{"formula": "Gd2W4O15", "sg": "No. 14", "xc": "HSE06", "calculated band-gap energy [eV]": 5.48}
{"formula": "C10H8Cl4O6Pb", "sg": "No. 15", "xc": "r2SCAN+rVV10", "calculated band-gap energy [eV]": 3.77}
{"formula": "MoO2Br2", "sg": "No. 25", "xc": "HSE06", "calculated band-gap energy [eV]": 1.47}
{"formula": "Eu2AlSbO7", "sg": "No. 74", "xc": "r2SCAN", "calculated band-gap energy [eV]": 0.09}
{"formula": "AcOF", "sg": "No. 166", "xc": "HSE06", "calculated band-gap energy [eV]": 5.35}
{"formula": "BaLaCuTeSe2", "sg": "No. 63", "xc": "HSE06", "calculated band-gap energy [eV]": 1.68}
{"formula": "Ho3Ir2Ge3", "sg": "No. 63", "xc": "r2SCAN", "remark": "4f levels left out", "calculated band-gap energy [eV]": 0.00}
{"formula": "Pa2PuS3", "sg": "No. 12", "xc": "HSE06", "calculated band-gap energy [eV]": 0.00}
{"formula": "Eu(BH4)2", "sg": "No. 43", "xc": "r2SCAN", "calculated band-gap energy [eV]": 0.90}
{"formula": "La2W3O12", "sg": "C2/c", "xc": "HSE06", "calculated band-gap energy [eV]": 5.35}
{"formula": "Tutton salt K2Mg(SeO4)2·6H2O", "xc": "r2SCAN", "calculated band-gap energy [eV]": 4.95}
{"formula": "K3ScP2", "sg": "No. 72", "xc": "HSE06", "calculated band-gap energy [eV]": 1.86}
{"formula": "Sc4Cu2AuAl", "sg": "R-3m", "xc": "r2SCAN", "calculated band-gap energy [eV]": 0.00}
{"formula": "HfFeRuGe", "sg": "No. 216", "xc": "HSE06", "calculated band-gap energy [eV]": 1.27}
{"formula": "3R-MoTe2", "sg": "R3m", "xc": "GW (G0W0@r2SCAN)", "calculated band-gap energy [eV]": 1.11, "expt.": "MoTe2 (P63/mmc): band gap = 0.85 eV (ionic gate spectroscopy)"}
{"formula": "La5Pt6", "sg": "Cmmm", "xc": "r2SCAN", "calculated band-gap energy [eV]": 0.00}
{"formula": "ramanite-(Rb) (RbB5O6(OH)4·2H2O)", "xc": "HSE06", "calculated band-gap energy [eV]": 7.50}
{"formula": "PrNdO2S", "sg": "No. 156", "xc": "HSE06", "remark": "4f levels left out", "calculated band-gap energy [eV]": 3.93}
{"formula": "NiPtAl2", "sg": "Fm-3m", "xc": "r2SCAN", "calculated band-gap energy [eV]": 0.00}
{"formula": "MoFeSn", "sg": "No. 216", "xc": "r2SCAN", "calculated band-gap energy [eV]": 0.10}
{"formula": "KNpI6", "sg": "No. 12", "xc": "HSE06", "calculated band-gap energy [eV]": 0.38}
{"formula": "Ag2NbV2S6", "sg": "No. 2", "xc": "HSE06", "calculated band-gap energy [eV]": 0.79}
{"formula": "GdCrVO6", "sg": "No. 9", "xc": "HSE06", "calculated band-gap energy [eV]": 2.45}
{"formula": "Nb3S5", "sg": "No. 1", "xc": "HSE06", "calculated band-gap energy [eV]": 0.00}